With r2SCAN+D3(BJ), we obtain for the (100) surface of B$_{5}$As$_{3}$Sb$_{2}$ (C2) (7.8 Å thin film) an electron affinity of 4.91 eV.
Calculations on the (101) surface of ordered Ba$_{2}$As$_{0.5}$P$_{0.5}$ (P4/mmm) (4.4 Å thin film) with WC (remark: doubtful: it includes the strain energy of another functional's geometry) yield a surface energy of 0.40 J/m2.
Calculations on the (100) surface of ordered AlP$_{0.5}$As$_{0.5}$ (Pca2$_{1}$) (13.6 Å thin film) with PBEsol yield a surface energy of 0.72 J/m2.
With HSE06, we obtain for Cd incorporated on the In sublattice (site 3 of 3) in In$_{5}$Ag (P4/mmm) (substituted fraction x = 1/20) a density of states within about 0.4 eV of the Fermi level of 0.385 states/eV per atom.
With HSE06, we obtain for Co incorporated on the Nb sublattice in Nb$_{2}$O$_{5}$ (C2/m) (25% Co doping) (remark: doubtful: the cells may be in different spin or electronic states, so their differences needn't come from the stated change) a computed widest gap near the Fermi level of 1.757 eV and a computed gap between filled and empty levels of 1.757 eV. Experiment gives undoped Nb2O5 (orthorhombic, Pbam) a band gap of 3.5 eV.
With PET-MAD-S 1.6+D3(BJ) (machine-learned potential), we obtain for MoWS$_{2}$Se$_{2}$ (P2/m) a volume of 19.3 Å³/atom.
With SevenNet-0 (machine-learned potential), we obtain for lautite (CuAsS) (Pnma) an energy of formation of -0.18 eV/atom. In the lab, it shows a formation enthalpy of -64.3 kJ/mol (at 298 K, by electromotive force measurements).
With PET-OMAD-S (machine-learned potential), we obtain for PdSr$_{2}$ (I4/mcm) an energy of formation of -0.38 eV/atom.
Calculations on a neutral Ba vacancy in Ir$_{2}$CaBaN$_{2}$ (P$\bar{4}$m2) (24-site supercell) with HSE06 (remark: doubtful) yield a density of states within about 0.4 eV of the Fermi level of 0.306 states/eV per atom.
Calculations on the (001) surface of AlMo$_{4}$S$_{8}$ (I$\bar{4}$m2) (9.7 Å thin film) with r2SCAN+D3(BJ) (remark: doubtful: it includes the strain energy of another functional's geometry) yield a surface energy of 0.68 J/m2.
Calculations on ordered InAs$_{0.5}$Sb$_{0.5}$ (I$\bar{4}$2d) with r2SCAN yield a volume of 31.7 Å³/atom.
Calculations on a neutral Nb-on-Ta antisite in TaNbCN (P63mc) (32-atom cell, from the pure elements) with r2SCAN yield a defect formation energy of -0.01 eV.
With WC, we obtain for AgVF6 (R-3) a computed widest gap near the Fermi level of 1.134 eV and a computed gap between filled and empty levels of 1.134 eV.
Calculations on SnZrHf (Pnma) with PBEsol yield an elastic Debye temperature of 282.9 K.
Calculations on Bi incorporated on the Te sublattice (next to 4 Cd) in Cd$_{3}$PbSe$_{2}$Te$_{2}$ (Cm) (substituted fraction x = 1/8) with r2SCAN yield a substitution energy of 1.85 eV.
Calculations on Fe substituting for Cr in MoCr4Pt (F-43m) (1 in 16) with PBEsol (remark: doubtful) yield a substitution energy of -0.21 eV.